First-principles data

strained cells' stresses (r2SCAN+rVV10) run on LaInI4 (#12) finished: longitudinal modulus, as AMSET was given it = 19 GPa
r2SCAN+rVV10 run on BaCd2Pb2 (#139) finished: energy above competing phases = -6 meV/atom, states at Fermi level = 0.42 per eV per atom
r²SCAN run on tetragonal TlSe finished: volume = 29.4 Å³/atom [experiment: volume 28.02 Å³/atom (diffraction)]
HSE run on Ba2Sn (#62) finished: computed least direct gap = 0.37 eV
r²SCAN run on Se5S (#13) finished: density-of-states mass of the electrons = 1.08 mₑ, electron mass in the lightest direction = 0.22 mₑ, electron mass in the heaviest direction = 4.60 mₑ, electrons' distance to the next band at their edge = 0.26 eV, density-of-states mass of the holes = 0.60 mₑ, hole mass in the lightest direction = 0.14 mₑ
G0W0@r2SCAN run on NaBa4B3P6 (#229), start: r²SCAN finished: least direct gap by G0W0 from r2SCAN = 2.63 eV, excess of the least direct gap over the band gap by G0W0 from r2SCAN = 0.00 eV
r2SCAN, of the electrons alone, at long wavelengths run on ZrTi2S6 (C2/m) finished: birefringence = 1.278, refractive index = 3.500
r²SCAN run on Mg6CuPb2 (#189) finished: density = 5.23 g/cm³, cohesive energy = 2.30 eV/atom, states at Fermi level = 0.294 per eV per atom
r²SCAN run on Dy2OS2 (#62) finished: lattice thermal conductivity in its best direction at 300 K by the Boltzmann equation in r2SCAN = 7.06 W/(m K), free path beyond which half of the heat is carried at 300 K by the Boltzmann equation in r2SCAN = 42.3 nm, mean lattice thermal conductivity with one isotope of each element at 300 K by the Boltzmann equation in r2SCAN = 4.39 W/(m K), share of the heat-carrying phonons' scattering that is by four-phonon collisions at 300 K by the Boltzmann equation in r2SCAN = 5 %
r²SCAN run on Cs2Sn2Ge2O7 (#164) finished: formation energy = -1.81 eV/atom
GGA-PBE run on LaN3 (#12) finished: volume = 14.5 Å³/atom
r²SCAN run on CaTh2CN2 (#164) finished: magnetic moment = 0.00 μB/atom
the Bethe-Salpeter equation (on r2SCAN's bands) run on CsCl-type NH4Cl (#215) finished: binding energy of the lowest singlet exciton by the Bethe-Salpeter equation = 0.754 eV, height of the first bright exciton above the lowest singlet = 0.000 meV, total oscillator strength of the first bright exciton = 9.84 per nm³, height of the lowest singlet exciton above the lowest triplet = 118.7 meV
r2SCAN, of the electrons alone, at long wavelengths run on NaTl3Se4 (#66) finished: birefringence = 0.479, refractive index = 3.164
r²SCAN run on Li5Nb5W3O24 (P1) finished: electronic permittivity = 5.08, lowest optical vibration at Γ = 75 cm⁻¹, highest vibration at Γ, with the longitudinal shift = 969 cm⁻¹, mean frequency of the polar vibrations = 171 cm⁻¹
a calculation of effective masses (r2SCAN on HSE06's structure, without spin-orbit coupling) run on chalcopyrite BeCN2 finished: mean hole mass = 0.72 mₑ, density-of-states mass of the electrons = 0.39 mₑ, electron mass in the lightest direction = 0.35 mₑ, electron mass in the heaviest direction = 0.49 mₑ, electrons' distance to the next band at their edge = 3.85 eV, density-of-states mass of the holes in r2SCAN = 0.66 mₑ
r²SCAN run on LiYRh4 (#216) finished: density = 8.52 g/cm³, energy above competing phases = 20 meV/atom, cohesive energy = 5.01 eV/atom, states at Fermi level = 1.00 per eV per atom
PBEsol, fully quasi-harmonic run on KTh2Se6 (#71) finished: mean linear thermal expansion at 300 K in the full quasi-harmonic approximation by PBEsol = 19.1 10⁻⁶/K
r2SCAN+rVV10, from the optical spectrum run on InBi (#129) finished: plasma energy of the free electrons = 3.61 eV
PBEsol with the coupling to phonons run on LaTcSi (P4/nmm) finished: Sommerfeld coefficient γ = 6.97 mJ/(mol K²)
r²SCAN run on MgBe2F6 (#5) finished: volume = 12.8 Å³/atom
r²SCAN run on Zr3Fe8Sn (P-4m2) finished: volume = 14.8 Å³/atom
r²SCAN run on CrMn2P12 (#15) finished: static dielectric constant = 29.6
GGA-PBEsol run on CaZr3P4 (#166) finished: logarithmic mean energy of the phonons that couple = 20.0 meV, London penetration depth without defects = 69 nm, coherence length without defects = 1306 nm, product of λ and the phonons' mean square energy = 247 meV²